Simulation summary

Crystal, Symmetry, Case, Functional, Result, measured
Cd1 Co1 O3, P4/mmm, started as P4/mmm, PBEsol, density 7.114 g/cm³; mean distance to the nearest neighbour 1.985 Å; shortest distance from Co to another atom 1.802 Å, -
Al3 Ga1 O6, R-3, R-3 order with 12% unlike pairs, PBEsol, energy relative to the R3 order 1.464 meV/atom, -
Cu1 O2 Sc1, P4/mmm, -, PBEsol, density of states within about 0.2 eV of the Fermi level 0.284 states/eV per atom; mean Fermi velocity 5.414 10⁵ m/s, -
h-BN-type MgO, -, -, PBE0@PBE, theoretical band gap 5.7 eV, MgO (Fm-3m): band gap 7.8 eV
Ga5PAs4, I-4m2, -, PET-MAD-S 1.6 (machine-learned potential), elastic constant C44 53.89 GPa; Poisson's ratio (Hill average) 0.235; Vickers hardness (empirical estimate) 6.344 GPa; longitudinal speed of sound in a polycrystal 4.895 km/s; transverse speed of sound in a polycrystal 2.881 km/s; elastic Debye temperature 337.8 K, -
fcc In, -, -, r2SCAN, density of states within about 0.2 eV of the Fermi level 0.428 states/eV per atom; mean Fermi velocity 15.21 10⁵ m/s, -
Ga3 Ir4 Si1, Im-3m, -, PBEsol, volume 14 Å³ per atom, -
Ga2 In3 N6 Sc1, C2/m, -, LDA, volume 11 Å³ per atom, -